Ca2 Cu1 I1 O2 (R3̄m, rhombohedral) by DFT-HSE06 => calculated smallest direct gap 3.835 eV
C1 Si5 Y8 (I4̄, tetragonal), +2.4% biaxial strain in the (001) plane by DFT-HSE06 => calculated band gap 0.00 eV
Mo3 N1 (P6₃22, hexagonal) by DFT-PBEsol => formation energy -0.30 eV per atom
Fe1 Ge2 Ru1 Sr1 (F222, orthorhombic) by BEEF-vdW => density of states within about 0.4 eV of the Fermi level 0.731 states/eV per atom, spin polarisation near the Fermi level -43.36 %, largest spin moment on one atom 2.054 μB
C1 Hf2 Zr2 (P3̄m1, trigonal) by DFT-PBEsol => lowest optical phonon at the zone centre (negative if imaginary) 53.53 cm⁻¹
FrScSe2 (P63/mmc) by DFT-PBEsol => hole mass (harmonic mean over directions) 0.468 m_e
Ga1 Mn4 Pb4 Zn3 (Amm2, orthorhombic) by DFT-PBEsol (remark: not the ground state) => longitudinal speed of sound in a polycrystal 3.546 km/s, transverse speed of sound in a polycrystal 2.058 km/s, elastic Debye temperature 260.3 K
CuAlS₂ (copper aluminum disulfide) (P6₃/mmc, hexagonal), +1.2% uniaxial strain along [11-20] by DFT-r2SCAN (remark: without LO-TO splitting) => highest zone-center phonon 499 cm⁻¹; vs experiment: unstrained CuAlS2 (I-42d): highest zone-centre phonon = 446 cm⁻¹ (single crystal, 300 K, Raman scattering)
Ge4 Hf1 Ni2 Ta1 (P4mm, tetragonal) by PET-OMat-S (machine-learned potential) => shear modulus (Hill average) 66.99 GPa, Young's modulus (Hill average) 174.0 GPa, elastic constant C11 210.2 GPa, elastic constant C12 112.3 GPa, elastic constant C13 111.7 GPa, elastic constant C33 205.8 GPa
As1 F1 Te1 (P6₃mc, hexagonal) by DFT-PBEsol => electron effective mass 0.25 electron masses
Ta6O (C2/m), at 15 GPa by BEEF-vdW => volume 15.6 Å³ per atom
Ge3C (P63mc) by PET-MAD-S 1.6 (machine-learned potential) => lowest optical phonon at the zone centre (negative if imaginary) 57.11 cm⁻¹
InP (indium phosphide) (P6₃/mmc, hexagonal), at 2 GPa by optB88-vdW (remark: without LO-TO splitting) => highest zone-center phonon 238 cm⁻¹; vs experiment: InP (F-43m): highest zone-centre phonon = 304 cm⁻¹ (at room temperature, by Raman scattering, on a single crystal)
MnNiO2 (Cmmm), at 4 GPa by DFT-PBEsol => lattice constant b 8.288 Å, lattice constant c 2.977 Å, density 6.587 g/cm³, change in volume -2.333 %
Br6 Na2 Th1 (P3̄1m, trigonal) by optB88-vdW => formation energy -2.00 eV per atom
TaNbCo2Si2 (P-4m2), -0.75% biaxial strain in the (001) plane by DFT-r2SCAN => strain normal to the (001) plane 0.540 %
Ga1 O1 P1 S3 (P1, triclinic) by DFT-PBEsol (remark: doubtful) => hole mass (harmonic mean over directions) 1.246 m_e
Al3 Sc1 Zn2 (P6/mmm, hexagonal) by HSE03 => calculated band gap 0.00 eV
CsNaPdH2 (I4mm), +1.5% biaxial strain in the (001) plane, other dimensions held by DFT-HSE06 => calculated band gap 0.86 eV
Pb2MgSnSe4 (P2/m), +2.25% uniaxial strain along [010], other dimensions held by DFT-HSE06 => calculated smallest direct gap 0.290 eV
Ga2 Se1 Te1 (P4mm, tetragonal) by optB88-vdW => lowest optical phonon at the zone centre (negative if imaginary) 49.79 cm⁻¹
As3 Cu1 Pb2 (Cc, monoclinic), +3% biaxial strain in the (010) plane, other dimensions held by DFT-PBEsol => density of states within about 0.4 eV of the Fermi level 0.302 states/eV per atom, energy relative to the unstrained cell 17.92 meV/atom, mean in-plane stress, positive in tension 3.263 GPa
C3 Zn2 (C2/m, monoclinic) by DFT-r2SCAN => mean distance from the Zn site to its 6 nearest neighbours 2.300 Å
Al1 As1 S1 Zn1 (R3m, rhombohedral) by DFT (LDA) => hole mass (harmonic mean over directions) 0.259 m_e
Ag1 Ge1 P1 (R3m, rhombohedral), on the lattice of NaGeP by DFT (LDA) => calculated band gap 0.00 eV
D019 Fe₃Ga by HISS => magnetic moment 2.21 μB per atom
Ni1 Pt1 W2 (Pmmm, orthorhombic) by DFT-HSE06 => density of states within about 0.2 eV of the Fermi level 0.457 states/eV per atom, mean Fermi velocity 5.290 10⁵ m/s
MgSnS2 (P3m1) by WC => hole mass (harmonic mean over directions) 0.725 m_e
TaFeCoSi (F-43m) by DFT-r2SCAN => density 10.87 g/cm³, mean distance to the nearest neighbour 2.524 Å, lattice constant a 5.828 Å, mean distance from the Ta site to its 8 nearest neighbours 2.524 Å
F6 Fe1 In1 (P1̄, triclinic) by DFT-HSE06 => calculated band gap 5.11 eV
gray arsenic (R3̄m, rhombohedral) by r²SCAN+D3(BJ) => density of states within about 0.2 eV of the Fermi level 0.067 states/eV per atom
Pd2CuSn4 (R-3m), +1.6% biaxial strain in the (10-10) plane by DFT-r2SCAN => lowest optical phonon at the zone centre (negative if imaginary) 49.33 cm⁻¹